compound & space group & functional & remark & ΔHf [eV/atom] & lab value \\
\hline
Mg5In6Ga & Immm & MACE-MPA-0 (machine-learned potential) & - & -0.07 & - \\
Ga4SiO8 & C2/m & PBEsol+D3(BJ) & doubtful: it includes the strain energy of another functional's geometry & -2.07 & - \\
Sc6Zn2CS & C2/m & PBEsol & - & -0.69 & - \\
Ti4InBiN2 & P-6m2 & HSE06 & doubtful: it includes the strain energy of another functional's geometry & -1.01 & - \\
BaCaZn4O6 & C2/m & MACE-MPA-0 (machine-learned potential) & - & -1.91 & - \\
barium silicide & Pnma & HSE06 & doubtful: it includes the strain energy of another functional's geometry & -0.39 & formation enthalpy = -140 kJ/mol (powder, Knudsen effusion vapour pressures) \\
LaPbO2Cl & P2_1/m & SevenNet-0+D3(BJ) (machine-learned potential) & - & -2.45 & - \\
Mn2FePdCoNi & I4mm & PBEsol & - & 0.04 & - \\
LaRhGa & P4/nmm & PBEsol & - & -0.77 & - \\
ZrTa4Nb3N8 & P3m1 & LDA & - & -1.61 & - \\
MoCoGe & Pnma & r²SCAN & - & -0.08 & - \\
silver mercuric iodide & I-42m & HSE06 & - & -0.50 & - \\
Y2PTe & P6_3/mmc & PBEsol & - & -1.65 & - \\
Cd5HgS2Se4 & P3 & optB86b-vdW & doubtful: it includes the strain energy of another functional's geometry & -0.52 & - \\
La2RhPdGe4 & Amm2 & PBEsol & - & -0.89 & - \\
NbCr6Sn3Ge3 & P3m1 & TM & doubtful: it includes the strain energy of another functional's geometry & -0.02 & - \\